Simulation summary

LDA run on orthorhombic magnesium orthosilicate in Cmc2_1, Ca_Mg (4-fold site), sublattice concentration 1/12 finished: computed maximum gap around the Fermi energy = 4.535 eV, computed energy gap between occupied and unoccupied states = 4.535 eV [experiment: undoped Mg2SiO4 (forsterite, Pnma): band gap 8.4 eV (single crystal)]
LDA run on Cd2SSe in P-4m2, P substituting for Se, 1 in 8 finished: computed maximum gap around the Fermi energy = 0.331 eV, computed energy gap between occupied and unoccupied states = 0.000 eV
r²SCAN+rVV10 run on FeTi2O5 in P-1, N substituting for O (next to 2 Fe and 2 Ti), 1 in 20 finished: computed maximum gap around the Fermi energy = 0.678 eV, computed energy gap between occupied and unoccupied states = 0.000 eV
DD-r²SCANH run on monoclinic potassium copper hydride KCuH2 in C2/m, neutral V_H (site 1 of 2), 32 atoms per supercell finished: computed maximum gap around the Fermi energy = 1.726 eV, computed energy gap between occupied and unoccupied states = 1.726 eV, total spin moment per cell = 1 μB, highest spin magnetic moment among all atomic sites = 0.023 μB
LDA run on trigonal TiSi7C8 in P3m1 finished: computed maximum gap around the Fermi energy = 0.759 eV, computed energy gap between occupied and unoccupied states = 0.759 eV
r²SCANh run on monoclinic barium titanate in Pm finished: computed maximum gap around the Fermi energy = 3.095 eV, computed energy gap between occupied and unoccupied states = 3.095 eV [experiment: BaTiO3 (tetragonal, P4mm): band gap 3.3 eV]
DD-r²SCANH run on CsLiCdTe2 in I-4m2, K substituting for Cs, 1 in 9 finished: computed maximum gap around the Fermi energy = 3.026 eV, computed energy gap between occupied and unoccupied states = 3.026 eV
HSE06 run on tetragonal GaAl4As3Sb2 in I-4m2, neutral As_Sb, 30 atoms per supercell finished: computed maximum gap around the Fermi energy = 1.576 eV, computed energy gap between occupied and unoccupied states = 1.576 eV
r2SCAN run on monoclinic Na4MgGe2Se6 in C2, Ca_Na (site 4 of 4), sublattice concentration 1/8 finished: computed maximum gap around the Fermi energy = 1.996 eV, computed energy gap between occupied and unoccupied states = 0.000 eV [experiment: undoped Na4MgGe2Se6 (C2): band gap 2.53 eV]
HSE06+D3(BJ) run on orthorhombic Mo2S3Se in Pmc2_1, neutral V_S (site 2 of 3), 24 atoms per supercell finished: computed maximum gap around the Fermi energy = 0.646 eV, computed energy gap between occupied and unoccupied states = 0.646 eV [experiment: Mo2S3Se (alloy, P63/mmc): optical gap 1.79 eV (1 layer, photoluminescence)]
DD-RSH-CAM run on monoclinic magnesium zinc gallium oxide MgZnGa4O8 in C2/m finished: computed maximum gap around the Fermi energy = 5.523 eV, computed energy gap between occupied and unoccupied states = 5.523 eV [experiment: Zn0.5Mg0.5Ga2O4 (alloy, spinel, Fd-3m): band gap 4.75 eV (single crystal)]
HSE06 run on orthorhombic calcium orthostannate in Pbam, Zn_Sn, sublattice concentration 1/4 finished: computed maximum gap around the Fermi energy = 2.875 eV, computed energy gap between occupied and unoccupied states = 0.079 eV, total spin moment per cell = 2 μB, highest spin magnetic moment among all atomic sites = 0.344 μB [experiment: undoped Ca2SnO4 (Pbam): band gap 5.05 eV]
r²SCAN0 run on triclinic CrVP2O8F2 in P-1 (remark: doubtful) finished: computed maximum gap around the Fermi energy = 2.069 eV
HSE06+D3(BJ) run on monoclinic scandium indium sulfide ScInS3 in Cc, Sb_S (next to 2 In and 1 Sc), sublattice concentration 1/18 finished: computed maximum gap around the Fermi energy = 0.982 eV, computed energy gap between occupied and unoccupied states = 0.982 eV, total spin moment per cell = 1 μB, highest spin magnetic moment among all atomic sites = 0.337 μB
r²SCAN+rVV10 run on orthorhombic perovskite scandium aluminate, Te_Al, sublattice concentration 1/8 finished: computed maximum gap around the Fermi energy = 1.679 eV, computed energy gap between occupied and unoccupied states = 0.897 eV
HSE06 run on Sn2GeSeTe2 in P3m1, P substituting for Se (next to 6 Sn), 1 in 6 finished: computed maximum gap around the Fermi energy = 0.363 eV, computed energy gap between occupied and unoccupied states = 0.000 eV
r2SCAN run on monoclinic indium aluminum telluride InAlTe3 in Cc, Zn_Al, sublattice concentration 1/6 finished: computed maximum gap around the Fermi energy = 1.152 eV, computed energy gap between occupied and unoccupied states = 0.000 eV
PBEsol run on orthorhombic thallium iron chloride Tl3FeCl5 in Fmmm, neutral V_Tl (14-fold site), 36 atoms per supercell finished: computed maximum gap around the Fermi energy = 1.129 eV, computed energy gap between occupied and unoccupied states = 0.000 eV
HSE06 run on rhombohedral lithium lanthanum iron oxide LiLa2FeO6 in R-3, Pd_Fe, sublattice concentration 1/4 (remark: not the ground state) finished: computed maximum gap around the Fermi energy = 1.810 eV, computed energy gap between occupied and unoccupied states = 0.689 eV, total spin moment per cell = 10 μB, highest spin magnetic moment among all atomic sites = 2.713 μB
evGW0@r²SCAN run on monoclinic magnesium mercury selenide MgHgSe2 in P2_1/m finished: computed maximum gap around the Fermi energy = 1.357 eV, computed energy gap between occupied and unoccupied states = 1.357 eV
HSE06+D3(BJ) run on tetradymite-type Bi2Te2Se in R-3m, I substituting for Se, 1 in 7 finished: computed maximum gap around the Fermi energy = 0.587 eV, computed energy gap between occupied and unoccupied states = 0.000 eV [experiment: undoped Bi2Te2Se (R-3m): band gap 0.3 eV]
HISS run on orthorhombic uranium lead oxide UPbO4 in Pbcm, Ca_Pb, sublattice concentration 1/4 finished: computed maximum gap around the Fermi energy = 4.208 eV, computed energy gap between occupied and unoccupied states = 4.208 eV
TM run on ZrTeS4, neutral Zr_Te in a sheet, 36 atoms per supercell finished: computed maximum gap around the Fermi energy = 1.468 eV, computed energy gap between occupied and unoccupied states = 1.468 eV
HSE06 run on InGaAl2P4 in I-42m finished: computed maximum gap around the Fermi energy = 2.337 eV, computed energy gap between occupied and unoccupied states = 2.337 eV